{"formula": "MgCoO2", "sg": "Pmmm, No. 47", "xc": "PBE", "calculated band gap Eg [eV]": 0.0}
{"formula": "BeHg3Zn2Te6", "sg": "Cm, No. 8", "xc": "AM05", "remark": "doubtful: the gap is so narrow that the bands may be crossed or inverted", "calculated band gap Eg [eV]": 0.1}
{"formula": "ordered Si0.5Ge0.5", "sg": "Pmma, No. 51", "lab value": "Si0.5Ge0.5 (alloy, amorphous): optical gap 1.43 eV (film, hydrogenated a-Si,Ge:H, about 50 at.% Ge, magnetron sputtered, Tauc plot)", "xc": "AM05", "calculated band gap Eg [eV]": 0.3}
{"formula": "Pd2CoNiTi2Si2", "sg": "Pm", "xc": "LAK", "density of states within about 0.2 eV of the Fermi energy [states/eV per atom]": 0.603}
{"formula": "Sc2PI3", "sg": "P4/mmm", "xc": "revPBE", "density of states within about 0.2 eV of the Fermi energy [states/eV per atom]": 0.457}
{"formula": "α-magnesium", "lab value": "volume 23.24 Å³/atom (diffraction)", "xc": "r2SCAN", "average volume per atom [Å3/atom]": 22}
{"formula": "ordered K0.5Li0.5Te", "sg": "P63/mmc, No. 194", "case": "at 1.5 GPa", "xc": "PBEsol", "lattice parameter a [Å]": 4.758, "c [Å]": 12.90, "mass density [g/cm^3]": 3.954, "mean nearest-neighbour distance [Å]": 2.969, "minimum distance from Li to its nearest neighbors [Å]": 3.071, "d_max from Li to its first coordination shell [Å]": 3.071}
{"formula": "BaCaNb2O6", "sg": "Amm2, No. 38", "xc": "SevenNet-0 (machine-learned potential)", "average volume per atom [Å3/atom]": 14}
{"formula": "cubic Laves phase LaAl2", "sg": "Fd-3m", "case": "at 4.5 GPa", "lab value": "LaAl2 (Cu2Mg type, Fd-3m) at ambient pressure: a = 8.153 Å; LaAl2 (Fd-3m) at ambient pressure: density 4.74 g/cm³ (X-ray density)", "xc": "PBEsol", "lattice parameter a [Å]": 7.911, "mass density [g/cm^3]": 5.174, "mean nearest-neighbour distance [Å]": 2.958, "minimum distance from La to its nearest neighbors [Å]": 3.280, "d_max from La to its first coordination shell [Å]": 3.426, "(V − V0)/V0 [%]": -5.499}
{"formula": "LaCuAl3", "sg": "I4mm, No. 107", "case": "on the lattice of LaAuAl3", "xc": "PBE", "remark": "without LO-TO splitting", "highest optical phonon frequency at Γ [cm⁻¹]": 289}
{"formula": "SrSnS3", "sg": "Pnma, No. 62", "case": "+1.5% uniaxial strain along [100]", "xc": "PBE+D3(BJ)", "average volume per atom [Å3/atom]": 23}
{"formula": "SnGe5O3Se3", "case": "sheet", "xc": "PBEsol", "electron effective mass [mₑ]": 1.52}
{"formula": "CoAg", "sg": "P3m1, No. 156", "case": "-1.5% biaxial strain in the (0001) plane", "xc": "PBEsol", "average volume per atom [Å3/atom]": 13}
{"formula": "Fe3Pt3Pd2Ni4", "sg": "Pmm2, No. 25", "xc": "PET-OMat-S (machine-learned potential)", "E_form [eV/atom]": -0.1}
{"formula": "zinc thiochromite", "sg": "Fd-3m, No. 227", "case": "on the lattice of CdCr2S4", "xc": "r2SCAN", "mh* (harmonic average over directions) [mₑ]": 4.216, "maximum local spin moment [μB]": 2.858}
{"formula": "ordered Hf0.25Ti0.75O2", "sg": "C2/m, No. 12", "case": "+0.8% uniaxial strain along [001]", "xc": "GFN1-xTB (tight binding)", "average volume per atom [Å3/atom]": 10}
{"formula": "TaNb2N3", "sg": "P-3m1, No. 164", "xc": "r2SCAN", "lattice parameter a [Å]": 3.123, "c [Å]": 7.622, "mass density [g/cm^3]": 10.55, "mean nearest-neighbour distance [Å]": 2.195}
{"formula": "Co2CrO5", "sg": "Cmcm", "xc": "r2SCAN", "magnetization M [μB/atom]": 0.2}
{"formula": "NaP2BiSe6", "sg": "P21", "case": "-0.5% biaxial strain in the (001) plane", "xc": "HSE06@PBE", "calculated minimum direct energy gap [eV]": 2.558}
{"formula": "MgCdZn2O4", "sg": "Pmm2, No. 25", "case": "-3% biaxial strain in the (100) plane", "xc": "r2SCAN", "calculated minimum direct energy gap [eV]": 1.315}
{"formula": "fluorite titanium dioxide", "sg": "Fm-3m, No. 225", "lab value": "TiO2 (rutile, P42/mnm): highest zone-centre phonon 24.78 THz (B2g mode, Raman scattering)", "xc": "rigid-ion Morse (force field)", "remark": "without LO-TO splitting", "highest optical phonon frequency at Γ [cm⁻¹]": 678}
{"formula": "CrNbN2", "sg": "R-3m, No. 166", "xc": "SevenNet-l3i5 (machine-learned potential)", "lowest zone-centre optic mode frequency (negative when imaginary) [cm⁻¹]": -33.15}
{"formula": "rock-salt lanthanum arsenide", "sg": "Fm-3m, No. 225", "lab value": "volume 28.72 Å³/atom (diffraction)", "xc": "r2SCAN", "average volume per atom [Å3/atom]": 30}
{"formula": "germanium dioxide", "sg": "Cc, No. 9", "lab value": "GeO2 (rutile, P42/mnm): optical gap 5.35 eV (direct-allowed transition)", "xc": "HSE06@PBE", "calculated minimum direct energy gap [eV]": 5.196}
{"formula": "HfMoTi2O8", "sg": "Cmm2", "xc": "HSEsol", "magnetization M [μB/atom]": 0.2}
{"formula": "MgTaInC", "sg": "P-6m2, No. 187", "xc": "SevenNet-l3i5 (machine-learned potential)", "Voigt–Reuss–Hill shear modulus [GPa]": 33.41, "Hill Young's modulus EH [GPa]": 89.94, "stiffness matrix element C11 [GPa]": 197.5, "stiffness matrix element C12 [GPa]": 75.69, "stiffness matrix element C13 [GPa]": 53.94, "stiffness matrix element C33 [GPa]": 136.2}
{"formula": "SnGe3Si2N8", "sg": "Pm, No. 6", "case": "+1% biaxial strain in the (001) plane", "xc": "HSE06@PBE", "calculated minimum direct energy gap [eV]": 3.893}
{"formula": "beta-Pb3P2O8", "sg": "R-3m, No. 166", "case": "+2% biaxial strain in the (11-20) plane", "xc": "rev-vdW-DF2", "electron effective mass [mₑ]": 0.55}
{"formula": "magnesium oxide", "case": "+2.4% biaxial strain in the (001) plane", "lab value": "unstrained MgO (Fm-3m): static permittivity 10 (298 K)", "xc": "PBEsol+D3(BJ)", "static relative permittivity": 11}
{"formula": "Sr2TiRuO6", "sg": "P4/mmm, No. 123", "xc": "r2SCAN", "density of states within about 0.2 eV of the Fermi energy [states/eV per atom]": 0.340}
{"formula": "InSbTe4", "sg": "Cmmm, No. 65", "xc": "PBE", "density of states within about 0.2 eV of the Fermi energy [states/eV per atom]": 1.107}
{"formula": "zirconium ditelluride", "case": "sheet, +1% uniaxial strain along a shortest lattice vector", "xc": "PBEsol", "mean nearest-neighbour distance [Å]": 2.875, "thickness between the outermost atoms [Å]": 3.616, "minimum distance from Te to its nearest neighbors [Å]": 2.875, "d_max from Te to its first coordination shell [Å]": 2.881, "transverse in-plane strain ε_trans [%]": -0.217}